Calculated properties

tetragonal CuSrTeF (space group P4/nmm), [100] axis strained uniaxially by +2.4% by r2SCANh → computed bandgap 2.31 eV
trigonal SrCa2O3 (space group P-3m1) by HSE12 → computed bandgap 5.47 eV
monoclinic Rb2FrI2Br (space group Cm) by r2SCAN0 → computed bandgap 5.61 eV
trigonal Al2NbTi5C4 (space group P3m1) by r2SCAN → computed bandgap 0.00 eV
PdSe2I6 (space group P-1), at 4 GPa by LDA → computed bandgap 0.19 eV
Cd2SbAsBr2 (space group Pm) by HSE06+D3(BJ) → computed bandgap 0.96 eV
SrMgAl (space group P4/nmm) by rev-vdW-DF2 → computed bandgap 0.00 eV
rhombohedral Co4P4SeS3 (space group R3), biaxially strained by +1.2% in the (10-10) plane by PBEsol → computed bandgap 0.96 eV
orthorhombic scandium niobate (space group Pnc2) by TPSS → computed bandgap 3.57 eV; vs lab value: ScNbO4 (P2/c): optical gap 4.8 eV (from a fit with excitons, not a Tauc plot, at room temperature, by diffuse reflectance, on a powder)
trigonal Zn5Hg3S5Se3 (space group P3m1) by HSE06 → computed bandgap 0.74 eV
orthorhombic Sn3Rh5 (space group Cmmm) by PBEsol → computed bandgap 0.00 eV
tetragonal AuPd2V (space group P4/mmm), [100] axis strained uniaxially by +0.75% by PBEsol → computed bandgap 0.00 eV
tetragonal gallium(III) telluride (space group I41md) by HSE06 → computed bandgap 1.72 eV; vs lab value: Ga2Te3 (defect zincblende, F-43m): band gap 1.35 eV
hexagonal ZnZr5 (space group P-62m), sheared by +2.25% between the [1-100] and [11-20] axes by HSE06 → computed bandgap 0.00 eV
orthorhombic VK2I3F (space group Immm) by HSE06 → computed bandgap 2.81 eV
tetragonal Mn3Al2Hf (space group P4/mmm) by PBEsol+DMFT → computed bandgap 0.00 eV
orthorhombic ZrTaCN (space group Pmm2), in the HfZrCN lattice by HSE06 → computed bandgap 0.00 eV
monoclinic MoHfTe4 (space group P2) by SCAN → computed bandgap 0.00 eV
trigonal BiSrAsO6 (space group P312), biaxially strained by +1.2% in the (0001) plane by HSE06 → computed bandgap 3.15 eV
TiMo3N4 (space group P-6m2) by HSEsol → computed bandgap 0.00 eV
Ba2Ag5LaSe5S (space group Cm), -1% biaxial strain in the (010) plane by HSE06 → computed bandgap 2.04 eV
TiPd2Zn (space group I4/mmm) by revTPSS → computed bandgap 0.00 eV
hexagonal ScCsS2 (space group P63/mmc), P = 6 GPa by DD-r2SCANH → computed bandgap 2.95 eV
orthorhombic Ag2Ca (space group Imma), biaxially strained by -3% in the (010) plane by r2SCAN+D3(BJ)-ATM → computed bandgap 0.00 eV
hexagonal AlInCu6 (space group P-6m2) by HISS → computed bandgap 0.00 eV
orthorhombic InLaSe3 (space group Pnma), in the LaLuSe3 lattice by r2SCAN+SOC → computed bandgap 1.19 eV
triclinic Sn2Zn2Cu4Se7S (space group P1), P = 3 GPa by HSEsol → computed bandgap 0.77 eV
MgGa2TiO6 (space group R3) by HSE06 → computed bandgap 5.15 eV
CaMg5Bi4 (space group P-3m1) by mBEEF → computed bandgap 0.20 eV
cubic Pt4YMg (space group F-43m), in the MgYNi4 lattice by HSE06 → computed bandgap 0.00 eV
CoAsO4 (space group C2/m), +2.4% biaxial strain in the (100) plane, other dimensions held by HISS → computed bandgap 5.15 eV
Ga5As2Sb3 (space group R-3m) by HSE12 → computed bandgap 0.00 eV